Computed values

compound	space group	system	experiment	method	result
tetragonal LiTiO₃	P4mm	-	-	DFT-PBEsol	lowest optical phonon at the zone centre (negative if imaginary) 166.0 cm⁻¹
monoclinic Sb₂SeTe₂	C2/m	+0.5% biaxial strain in the (001) plane	unstrained Sb2SeTe2 (R-3m): volume = 30.32 Å³/atom (302 K, diffraction)	DFT-PBEsol	volume 29.9 Å³ per atom
Bi₂Se₂Te	-	sheet, +2% biaxial strain in its plane	-	DFT-PBE	lowest optical phonon at the zone centre (negative if imaginary) 37.78 cm⁻¹
trigonal Sn₄C₉Si₃	P3m1	-	-	revTPSS	density of states within about 0.4 eV of the Fermi level 0.170 states/eV per atom